Calculated properties

PBE+U run on LiFeF3 in Cmc21 finished: a-axis length = 3.255 Å, unit-cell edge length b = 14.31 Å, length of lattice vector c = 4.999 Å
DFT-PBE run on monoclinic ZrTi3O8 in Cm finished: a-axis length = 12.54 Å, unit-cell edge length b = 3.823 Å, length of lattice vector c = 6.743 Å, ρ = 3.891 g cm⁻³, mean nearest-neighbor separation = 1.883 Å, angle between the a and c axes of the conventional cell = 106.7 degrees
PBE+U run on tetragonal NaCoTaO4 in P4_322 finished: a-axis length = 6.364 Å, length of lattice vector c = 8.603 Å
DFT-PBE run on orthorhombic MgZn2O3 in Cmc2_1 finished: a-axis length = 3.297 Å, unit-cell edge length b = 17.04 Å, length of lattice vector c = 5.264 Å, ρ = 4.561 g cm⁻³, mean nearest-neighbor separation = 1.993 Å, smallest first-neighbour distance of magnesium = 1.986 Å
DFT-PBEsol run on orthorhombic GeSiCSn in Pmm2, P = 4.5 GPa finished: a-axis length = 3.191 Å, unit-cell edge length b = 3.920 Å, length of lattice vector c = 5.456 Å, ρ = 5.631 g cm⁻³, mean nearest-neighbor separation = 2.085 Å
DFT-PBEsol run on trigonal Sn7Si5 in P3m1, P = 1 GPa finished: a-axis length = 4.220 Å, length of lattice vector c = 21.37 Å, ρ = 4.894 g cm⁻³, mean nearest-neighbor separation = 2.574 Å, smallest first-neighbour distance of tin = 2.585 Å, maximum distance from Sn to its first-shell neighbors = 2.767 Å
DFT-PBEsol run on orthorhombic LaGdCuO4 in Cmcm finished: a-axis length = 5.535 Å, unit-cell edge length b = 12.18 Å, length of lattice vector c = 5.523 Å, ρ = 7.560 g cm⁻³, mean nearest-neighbor separation = 2.139 Å
DFT-PBE run on cubic Ir3ZnN in Pm-3m finished: a-axis length = 4.079 Å, ρ = 16.05 g cm⁻³, mean nearest-neighbor separation = 2.208 Å
DFT-PBE run on rhombohedral Ti2Si3C5 in R3m finished: a-axis length = 3.174 Å, length of lattice vector c = 39.67 Å, ρ = 3.454 g cm⁻³, mean nearest-neighbor separation = 1.935 Å, smallest first-neighbour distance of carbon = 1.895 Å, maximum distance from C to its first-shell neighbors = 2.089 Å
r2SCAN+D3(BJ) run on orthorhombic silicon diselenide, (100) plane strained biaxially by -1.5% finished: a-axis length = 6.002 Å, length of lattice vector c = 5.752 Å, ρ = 3.759 g cm⁻³, mean nearest-neighbor separation = 2.275 Å, smallest first-neighbour distance of silicon = 2.275 Å, maximum distance from Si to its first-shell neighbors = 2.275 Å; vs expt.: SiSe2 (Ibam): a = 5.76, b = 6.03, c = 9.76 Å (diffraction, on the paper's own axes); unstrained SiSe2 (Ibam): density 3.65 g/cm³
DFT-PBE run on Y4V16B3C in P-6m2 finished: a-axis length = 5.442 Å, length of lattice vector c = 14.02 Å
DFT (LDA) run on InS in I4/mcm, -0.75% uniaxial strain along [110] finished: a-axis length = 7.557 Å, length of lattice vector c = 6.486 Å, ρ = 5.268 g cm⁻³, mean nearest-neighbor separation = 2.661 Å, smallest first-neighbour distance of sulfur = 2.475 Å, maximum distance from S to its first-shell neighbors = 2.476 Å; vs expt.: unstrained InS (Pnnm): density 5.18 g/cm³
DFT (LDA) run on SnSb2Te4, sheet finished: a-axis length = 4.268 Å, mean nearest-neighbor separation = 3.024 Å, geometric thickness (center to center of the outermost atoms) = 10.96 Å
PBE+D3(BJ) run on WMoS2Se2 in Pm finished: a-axis length = 5.560 Å, unit-cell edge length b = 3.214 Å, length of lattice vector c = 12.49 Å, ρ = 7.469 g cm⁻³, mean nearest-neighbor separation = 2.446 Å, angle between the a and c axes of the conventional cell = 90.00 degrees
DFT-PBE run on rhombohedral Fe2Co4PbSi in R-3m, (0001) plane strained biaxially by +1% finished: a-axis length = 4.080 Å, length of lattice vector c = 21.31 Å, ρ = 9.446 g cm⁻³, mean nearest-neighbor separation = 2.375 Å, smallest first-neighbour distance of silicon = 2.254 Å, maximum distance from Si to its first-shell neighbors = 2.465 Å
DFT-PBEsol run on trigonal NbTiAlC in P-3m1 finished: a-axis length = 3.062 Å, length of lattice vector c = 13.77 Å, ρ = 5.340 g cm⁻³, mean nearest-neighbor separation = 2.313 Å
DFT (LDA) run on tetragonal Ba2ZrTiO6 in P4/mmm finished: a-axis length = 5.720 Å, length of lattice vector c = 4.080 Å, ρ = 6.340 g cm⁻³, mean nearest-neighbor separation = 2.162 Å, smallest first-neighbour distance of titanium = 1.956 Å, maximum distance from Ti to its first-shell neighbors = 2.040 Å
DFT-PBE run on monoclinic NiAl2In in P2/m, (001) plane strained biaxially by +2.4% finished: a-axis length = 5.417 Å, unit-cell edge length b = 3.113 Å, length of lattice vector c = 8.516 Å, ρ = 5.384 g cm⁻³, mean nearest-neighbor separation = 2.641 Å, smallest first-neighbour distance of indium = 2.608 Å
DFT-PBEsol run on rhombohedral WMo in R-3m finished: a-axis length = 2.972 Å, length of lattice vector c = 12.49 Å, ρ = 14.59 g cm⁻³, mean nearest-neighbor separation = 2.697 Å, smallest first-neighbour distance of tungsten = 2.697 Å, maximum distance from W to its first-shell neighbors = 2.972 Å
DFT-PBEsol run on cubic ZrPtGe in F-43m, P = 2 GPa finished: a-axis length = 6.109 Å, ρ = 10.46 g cm⁻³, mean nearest-neighbor separation = 2.645 Å, smallest first-neighbour distance of zirconium = 2.645 Å, maximum distance from Zr to its first-shell neighbors = 2.645 Å, ΔV/V_0 = -1.212 %
DFT-PBEsol run on ZnGeCSe in I212121, +1.5% biaxial strain in the (100) plane finished: a-axis length = 4.834 Å, unit-cell edge length b = 5.179 Å, length of lattice vector c = 10.76 Å, ρ = 5.646 g cm⁻³, mean nearest-neighbor separation = 2.110 Å, smallest first-neighbour distance of germanium = 1.967 Å
PBE+U run on tetragonal GdFe9Ge2 in I4_1/amd finished: a-axis length = 10.14 Å, length of lattice vector c = 6.312 Å
rev-vdW-DF2 run on orthorhombic tin monosulfide in Imm2 finished: a-axis length = 4.112 Å, unit-cell edge length b = 5.811 Å, length of lattice vector c = 4.118 Å, ρ = 5.089 g cm⁻³, mean nearest-neighbor separation = 2.867 Å, smallest first-neighbour distance of sulfur = 2.867 Å; vs expt.: SnS (herzenbergite, Pnma): density 5.22 g/cm³
DFT-r2SCAN run on monoclinic MgSnCd2Se4 in C2/m, P = 12 GPa finished: a-axis length = 12.74 Å, unit-cell edge length b = 3.873 Å, length of lattice vector c = 6.743 Å, ρ = 6.939 g cm⁻³, mean nearest-neighbor separation = 2.697 Å, mean Se-site bond distance (CN = 6) = 2.738 Å
DFT-r2SCAN run on Ga5AlN6 in R3, -2.4% biaxial strain in the (0001) plane finished: a-axis length = 5.365 Å, length of lattice vector c = 15.66 Å, ρ = 5.864 g cm⁻³, mean nearest-neighbor separation = 1.897 Å, smallest first-neighbour distance of aluminum = 1.862 Å, maximum distance from Al to its first-shell neighbors = 1.892 Å
DFT-r2SCAN run on hexagonal Zn3TlPAs2 in P-6m2, (0001) plane strained biaxially by -1% finished: a-axis length = 3.913 Å, length of lattice vector c = 11.27 Å, ρ = 6.459 g cm⁻³, mean nearest-neighbor separation = 2.493 Å, smallest first-neighbour distance of phosphorus = 2.259 Å, maximum distance from P to its first-shell neighbors = 2.407 Å
DFT-PBE run on WSTe, sheet finished: a-axis length = 3.368 Å, mean nearest-neighbor separation = 2.539 Å, geometric thickness (center to center of the outermost atoms) = 3.394 Å
DFT-PBEsol run on C54 titanium digermanide, +1.5% uniaxial strain parallel to [010] finished: a-axis length = 4.986 Å, unit-cell edge length b = 8.655 Å, length of lattice vector c = 8.724 Å, ρ = 6.814 g cm⁻³, mean nearest-neighbor separation = 2.610 Å, smallest first-neighbour distance of germanium = 2.610 Å; vs expt.: TiGe2 (Fddd): a = 8.611, b = 5.031, c = 8.789 Å (powder XRD, on the paper's own axes); unstrained TiGe2 (TiSi2 type, Fddd): density 6.69 g/cm³ (X-ray)
DFT-PBEsol run on cubic iron(II,III) oxide finished: a-axis length = 8.267 Å, ρ = 5.445 g cm⁻³, mean nearest-neighbor separation = 1.905 Å, smallest first-neighbour distance of iron = 1.855 Å, maximum distance from Fe to its first-shell neighbors = 2.030 Å; vs expt.: a = 8.397 Å (298 K), density 5.21 g/cm³ (given as specific gravity)
DFT-PBE run on rhombohedral Co3PtSi4 in R3, -1% uniaxial strain parallel to [0001] finished: a-axis length = 6.434 Å, length of lattice vector c = 7.879 Å, ρ = 8.539 g cm⁻³, mean nearest-neighbor separation = 2.356 Å, smallest first-neighbour distance of platinum = 2.439 Å, maximum distance from Pt to its first-shell neighbors = 2.809 Å
DFT-PBE run on tetragonal FePt2Ni9 in P4/mmm finished: a-axis length = 3.623 Å, length of lattice vector c = 10.84 Å, ρ = 11.38 g cm⁻³, mean nearest-neighbor separation = 2.526 Å
DFT-PBEsol run on trigonal MgAg in P3m1 finished: a-axis length = 3.014 Å, length of lattice vector c = 28.09 Å, ρ = 5.962 g cm⁻³, mean nearest-neighbor separation = 2.875 Å, smallest separation between any silver atom and another atom = 2.837 Å; vs expt.: MgAg (Pm-3m): density 6.042 g/cm³ (single crystal, 298 K)